DFT results

Mg3Au4In (space group P4/mmm, tetragonal) by r²SCAN => density of states at the Fermi level with spin-orbit coupling 0.25 per eV per atom
TiIrPtAl (space group I-4m2, tetragonal) by r²SCAN => N_3d(EF) of Ti in states/(eV·Ti atom) 0.26, N_5d(EF) of Ir in states/(eV·Ir atom) 0.058, N_5d(EF) of Pt in states/(eV·Pt atom) 0.082, N_3p(EF) of Al in states/(eV·Al atom) 0.069
Fe4RhPd (space group F-43m, cubic) by r²SCAN => reflectivity (450 nm) 60 %, reflectivity (550 nm) 54 %, reflectivity (633 nm) 57 %, reflectivity (650 nm) 57 %
TaNi2TeSe (space group Pnma, orthorhombic) by r2SCAN+rVV10 => density of states at the Fermi energy 0.52 per eV per atom
Ba2Ag2Zn15 (space group R-3m, rhombohedral) by r²SCAN => nearest-neighbour Zn–Zn distance 2.63 Å, nearest-neighbour bond length d(Ag–Zn) 2.82 Å, nearest-neighbour bond length d(Ba–Ag) 3.22 Å
YPd6Sn (space group P4/mmm, tetragonal) by r²SCAN (remark: metallic, and in good metals electrons carry most of the heat) => ratio of bulk modulus to shear modulus 2.52, longitudinal sound velocity vL 4.67 km s⁻¹, transverse sound velocity 2.38 km s⁻¹, average sound velocity 2.66 km s⁻¹, Debye temperature θD 311 K, minimum lattice thermal conductivity κ_min 0.81 W/(m·K)
RbLiZnSe2 (space group I-4m2) by r²SCAN => hole effective mass in the ab plane 1.1 m0, hole eff. mass (c direction) 3.7 m0
ordered Cs0.75K0.25Cl (space group Cmmm, orthorhombic) by HSE => theoretical min. direct gap 6.20 eV, bandgap calculated with spin–orbit coupling (SOC) 6.06 eV
KNbO(P2O7) (space group P21/c, monoclinic) by r²SCAN => volume 15.0 Å3/atom [lab value: volume 14.96 Å³/atom (diffraction)]
RhSi3As2 (space group P1, triclinic) by r²SCAN => G-modulus 75.4 GPa, Young's modulus 185 GPa, Poisson's ratio 0.23, mass per unit volume 5.18 g/cm3, bulk modulus under hydrostatic loading 112 GPa, universal anisotropy index A^U 0.80
BaPdGa3 (space group Cmcm) by r²SCAN => C44 42.7 GPa, C55 45.6 GPa, C66 38.8 GPa
SiAsSe (space group Pnna, orthorhombic) by r2SCAN+rVV10 => average Bader charge of Si 1.55 e, average Bader charge of As -0.44 e, average Bader charge of Se -1.11 e